DFT results

Calculations on CK₃O₇PSr (space group #11) with HSE06 hybrid DFT yield a calculated smallest direct gap of 5.96 eV and a calculated energy gap including spin-orbit interaction of 5.95 eV.
Calculations on PtSnSrZn₂ (space group #44) with r2SCAN meta-GGA yield an unscreened plasma energy of the conduction electrons of 5.09 eV, a smallest principal value of unscreened ħω_p of 4.33 eV, a lowest plasmon frequency of 12.10 eV, a localised surface plasmon Q factor (−ε_1/ε_2) for 633 nm light of 0.70, a solar energy absorption of an opaque layer of 34 % and a VLT (10 nm film) of 28 %.
Calculations on IrMgTaZn (space group #216) with r2SCAN meta-GGA yield an average Mg Bader charge of 1.61 e, an average Ta Bader charge of 1.14 e, an average Ir Bader charge of -2.42 e and an average Zn Bader charge of -0.33 e.
With r2SCAN+U shifted to the HSE06 gap, we obtain for La₂MnNiO₆ (space group #14) a refractive index approximately perpendicular to (001) at a wavelength of 589 nm of 2.50, a n (E ∥ b, λ = 589 nm) of 2.51 and a refractive index for 589 nm light polarised at an angle of 6° to the a-axis of 2.54.
With HSE06 hybrid DFT, we obtain for C₇H₁₀F₆O₃ (space group #4) a calculated electronic band gap of 7.91 eV.
Calculations on Fr₂H₂Se (space group #15) with r2SCAN+rVV10 yield a V_zz(Se) of -0.68 ×10²¹ V/m² and a quadrupole asymmetry parameter for selenium of 0.14.
Calculations on Ho2O3 (space group C2/m) with r2SCAN meta-GGA yield an average Ho Bader charge of 2.15 e and an average O Bader charge of -1.44 e.
With r2SCAN+rVV10, we obtain for Ba₇BiS₅ (space group #63) an electronic DOS at the Fermi energy of 0.19 per eV per atom.
Calculations on Ge₄Ir₃Ni (space group #6) with r2SCAN meta-GGA (remark: metallic, and in good metals electrons carry most of the heat) yield a Pugh's ductility index (B/G) of 2.30, a P-wave velocity V_P of 4.72 km/s, a transverse acoustic velocity of 2.48 km/s, an average elastic wave velocity v_m of 2.77 km/s, a T_Debye of 333 K and a minimum lattice thermal conductivity of 0.88 W/(m K).
Calculations on AcK₂PuS₄ (space group #10) with r2SCAN+rVV10 yield a net magnetization of 0.62 μ_B/atom.
With HSE06 hybrid DFT, we obtain for Fr₂S₃ (space group #36) a calculated electronic band gap of 2.37 eV.
Calculations on CrCu₂F₉Tl₃ (space group #12) with r2SCAN+U yield a magnetic moment at the Cu site of 0.42 μ_B and a magnetic moment at the Cr site of 2.42 μ_B.
With r2SCAN meta-GGA, we obtain for MgNb2O6 (space group P21/c) an atomic volume of 12.0 Å³ per atom. Experiment gives MgNb2O6 (Pbcn) a volume of 11.31 Å³/atom (diffraction).
Calculations on IrLaNiPSn (space group #129) with r2SCAN meta-GGA yield an average La Bader charge of 1.53 e, an average Ni Bader charge of -0.52 e, an average Ir Bader charge of -0.48 e, an average Sn Bader charge of -0.12 e and an average P Bader charge of -0.40 e.
With r2SCAN meta-GGA, we obtain for As₄Hf₂Ni₂Pd₂Ti (space group #6) a Pd 4d PDOS per atom integrated over occupied states of 9.1, a centroid of the occupied Pd 4d PDOS (E_F = 0) of -4.19 eV, an As 4s PDOS per atom integrated over occupied states of 1.6, a centroid of the occupied As 4s PDOS (E_F = 0) of -12.20 eV, an As 4p PDOS per atom integrated over occupied states of 3.8 and a centroid of the occupied As 4p PDOS (E_F = 0) of -4.39 eV.
Calculations on BaO₆SnTe (space group #149) with r2SCAN meta-GGA yield an in-plane electron effective mass m*_ab of 0.43 m_e and a c-axis electron effective mass of 0.61 m_e.
Calculations on SeF (space group P1) with r2SCAN+rVV10 yield an electron density-of-states effective mass of 2.2 m_e, a N_c at room temperature of 8.3e+19 cm⁻³, a ΔE to next CB of 0.52 eV, an effective mass of holes of 1.9 m_e, a valence-band density-of-states effective mass of 3.1 m_e and a N_v at room temperature of 1.4e+20 cm⁻³.
With r2SCAN meta-GGA, we obtain for O₄Rb (space group #64) an average Rb Bader charge of 0.91 e and an average O Bader charge of -0.23 e.
With r2SCAN meta-GGA, we obtain for Ga₂MgNi₂Y (space group #164) an absolute value of the nuclear quadrupole coupling constant of gallium of 20.9 MHz and a highest nuclear quadrupole resonance frequency of gallium of 10.5 MHz.
With r2SCAN meta-GGA, we obtain for Mg₃Sc₂Zr (space group #123) a spectral width of the hyperbolic regime of 0.00 eV and a mean imaginary dielectric constant ε₂ due to interband transitions at wavelengths of 800 to 2500 nm of 28.
With r2SCAN meta-GGA, we obtain for AlBaMg₃ (space group #11) an average Ba Bader charge of 1.01 e, an average Mg Bader charge of 0.71 e and an average Al Bader charge of -3.13 e.
With r2SCAN meta-GGA, we obtain for AgGa₅In₄ (space group #5) an Ag 4d PDOS per atom integrated over occupied states of 9.7, a centroid of the occupied Ag 4d PDOS (E_F = 0) of -5.51 eV, an In 5s PDOS per atom integrated over occupied states of 1.2, a centroid of the occupied In 5s PDOS (E_F = 0) of -4.83 eV, an In 5p PDOS per atom integrated over occupied states of 1.7 and a centroid of the occupied In 5p PDOS (E_F = 0) of -3.78 eV.
With r2SCAN meta-GGA, we obtain for Cu₄SnY (space group #216) a mean Bader basin volume V_Bader of Y of 14.5 Å³, a mean Bader basin volume V_Bader of Cu of 14.3 Å³ and a mean Bader basin volume V_Bader of Sn of 22.6 Å³.
Calculations on Mn₃Pt (space group #115) with r2SCAN meta-GGA yield a color coordinate L* of 75, a color coordinate a* of 0.00, a CIE b* of -2 and a CIE 1976 a,b chroma of 2.